* Ti3Pd4Sb4 in I-42m: r²SCAN electronic permittivity 20.2, ionic permittivity 3.80, refractive index 4.50, birefringence 0.044, reflectance below the gap 0.405, electronic polarisability 48.0 Å³ per formula unit
* BaLa2ZnO5 in I4/mcm: HSE06 electronic permittivity 4.16, refractive index 2.04, birefringence 0.023, reflectance below the gap 0.117, electronic polarisability 16.9 Å³ per formula unit
* LiAuS in Fddd: r²SCAN electronic permittivity 6.26, ionic permittivity 3.78, refractive index 2.50, birefringence 0.086, reflectance below the gap 0.184, electronic polarisability 8.69 Å³ per formula unit
* GeO in Pmn21: HSE06 electronic permittivity 5.94, refractive index 2.44, birefringence 0.276, reflectance below the gap 0.175, electronic polarisability 4.55 Å³ per formula unit; vs experiment: GeO (amorphous): refractive index = 1.78
* chalcopyrite CdGeP2: r²SCAN electronic permittivity 10.8, ionic permittivity 2.39, refractive index 3.29, birefringence 0.025, reflectance below the gap 0.285, electronic polarisability 16.4 Å³ per formula unit; vs experiment: electronic permittivity = 9.85 (chalcopyrite), refractive index = 3.15 (chalcopyrite, at 10600 nm), size of the birefringence = 0.0135 (at 2100 nm, optically positive, prism)
* NaGaH3BP2O10 in C2/c: HSE06 electronic permittivity 2.57, refractive index 1.60, birefringence 0.045, reflectance below the gap 0.054, electronic polarisability 14.0 Å³ per formula unit
* Cd2SeS in I-42d: r²SCAN and r²SCAN+rVV10 electronic permittivity 6.00, ionic permittivity 3.43, refractive index 2.45, birefringence 0.004, reflectance below the gap 0.176, electronic polarisability 15.9 Å³ per formula unit; vs experiment: Cd2SeS (alloy, P63mc): refractive index = 2.35 (film, transmission)
* Li4GeO4 in Cmcm: r²SCAN electronic permittivity 2.80, ionic permittivity 4.01, refractive index 1.67, birefringence 0.036, reflectance below the gap 0.064, electronic polarisability 7.66 Å³ per formula unit
* CrNbO4 in I4_1md: HSE06 electronic permittivity 5.39, refractive index 2.32, birefringence 0.101, reflectance below the gap 0.158, electronic polarisability 9.28 Å³ per formula unit
* Li3AlGeO5 in Pna2_1: HSE06 electronic permittivity 2.70, refractive index 1.64, birefringence 0.021, reflectance below the gap 0.059, electronic polarisability 8.91 Å³ per formula unit
* GeS in P2_1/m: r²SCAN and r²SCAN+rVV10 electronic permittivity 13.4, ionic permittivity 10.7, refractive index 3.66, birefringence 1.501, reflectance below the gap 0.326, electronic polarisability 8.29 Å³ per formula unit; vs experiment: GeS (Pnma): electronic permittivity = 14.8 (along c), refractive index = 3.5 (single crystal, 298 K, zero-frequency limit, electronic part only)
* Y2TeO6 in P2_12_12_1: r²SCAN electronic permittivity 3.73, ionic permittivity 8.50, refractive index 1.93, birefringence 0.014, reflectance below the gap 0.101, electronic polarisability 13.5 Å³ per formula unit
* NiMnTeO6 in P42nm: HSE06 electronic permittivity 6.10, refractive index 2.47, birefringence 0.163, reflectance below the gap 0.179, electronic polarisability 13.9 Å³ per formula unit
* K2TiO3 in Cmcm: HSE06 electronic permittivity 2.99, refractive index 1.73, birefringence 0.159, reflectance below the gap 0.071, electronic polarisability 9.03 Å³ per formula unit
* Zn4CoO5 in P3m1: r²SCAN+U and PBEsol+U electronic permittivity 5.25, ionic permittivity 4.57, refractive index 2.29, birefringence 0.018, reflectance below the gap 0.154, electronic polarisability 16.6 Å³ per formula unit
* BaSr2Hf2O7 in I4/mmm: r²SCAN electronic permittivity 3.99, ionic permittivity 42.3, refractive index 2.00, birefringence 0.007, reflectance below the gap 0.111, electronic polarisability 21.4 Å³ per formula unit